Simulation summary

When CdBr3 [C2] is calculated with r2SCAN (remark: doubtful: it relaxed to a cell whose proportions differ from the given one's by over 8%; without LO-TO splitting), the highest phonon wavenumber at q = 0 (without LO–TO splitting) is 194 cm-1. When Sr<sub>2</sub>CdTeO<sub>6</sub> [Fm-3m] (at the lattice parameters of Ba<sub>2</sub>CdTeO<sub>6</sub>) is calculated with HSE06, the computed smallest direct gap is 2.813 eV. Experimentally, unstrained Sr2CdTeO6 (P21/c) has a band gap of 3.8 eV (powder, diffuse reflectance). When Y<sub>4</sub>ZrNbZn<sub>6</sub> [C2/m] is calculated with PBEsol, the V/N is 19.8 Å³ per atom. When Mg<sub>2</sub>HgO<sub>3</sub> [C2/m] is calculated with HSE06, the unit-cell parameter a is 3.116 Å, the c lattice constant is 25.28 Å, the crystallographic density D<sub>x</sub> is 6.963 g/cm^3, the average nearest-neighbour interatomic distance is 2.036 Å and the mean interatomic distance between magnesium and its 6 nearest neighbouring atoms is 2.123 Å. When TiPtAl5 [P4/mmm] is calculated with PBEsol, the lowest Γ-point phonon frequency excluding acoustic modes (imaginary reported as negative) is 127.9 cm-1, the phonon-limited basal-plane resistivity at 300 K is 24.25 micro-ohm cm, the e-ph resistivity at 300 K (I ∥ c) is 43.99 micro-ohm cm, the electron-phonon coupling constant λ is 0.482 and the electron MFP at 300 K is 5.588 nm. When Ti<sub>3</sub>Mo<sub>2</sub> [R-3m] is calculated with r2SCAN, the unit-cell parameter a is 4.493 Å, the c lattice constant is 13.89 Å, the crystallographic density D<sub>x</sub> is 6.880 g/cm^3 and the average nearest-neighbour interatomic distance is 2.641 Å. We ran r2SCAN+D4 on Mg2CdZnSe4 [Amm2] and found that its computed smallest direct gap is 2.143 eV. We ran PBEsol on Be<sub>2</sub>C<sub>3</sub> [Pnnm] (remark: doubtful) and found that its orientationally averaged effective hole mass (harmonic average) is 0.920 mₑ. When CsLiSeO<sub>4</sub> [F-43m] is calculated with LAK, the electron band mass is 0.57 mₑ. We ran PBEsol+D3 on BaCdOS [P6<sub>3</sub>mc] (remark: doubtful: it includes the strain energy of another functional's geometry) and found that its E<sub>form</sub> is -1.72 eV per atom. We ran AM05 on Rb2Be2Br5Cl [Cm] (remark: doubtful: it includes the strain energy of another functional's geometry) and found that its E<sub>form</sub> is -1.43 eV per atom. When rhombohedral RbK4CuSb2 [R-3m, #166] is calculated with SevenNet-0+D3(BJ) (machine-learned potential), the lowest Γ-point phonon frequency excluding acoustic modes (imaginary reported as negative) is 34.67 cm-1. We ran HSE06 on Ti<sub>4</sub>ZnInN<sub>2</sub> [P-6m2] (ε = -3% along [1-100], all other strain components zero) and found that its DOS within ~0.2 eV of E<sub>F</sub> is 0.352 states/eV per atom, its E<sub>strain</sub> is 11.94 meV atom⁻¹ and its uniaxial stress σ (positive in tension) is -9.407 GPa. When Ga4Al3N5AsP [Cm] is calculated with HSE06, the DOS within ~0.4 eV of E<sub>F</sub> is 0.038 states/eV per atom. We ran DSH on LiAgS [Cmme] and found that its computed bandgap is 3.39 eV. We ran PET-OMAD-S (machine-learned potential) on Zr<sub>3</sub>Mo<sub>3</sub>N<sub>4</sub> [R32] and found that its arithmetic mean of the Voigt and Reuss shear moduli is 111.2 GPa, its E<sub>Hill</sub> is 288.9 GPa, its C<sub>11</sub> is 389.5 GPa, its C<sub>12</sub> is 129.8 GPa, its C<sub>13</sub> is 191.8 GPa and its C<sub>33</sub> is 347.7 GPa.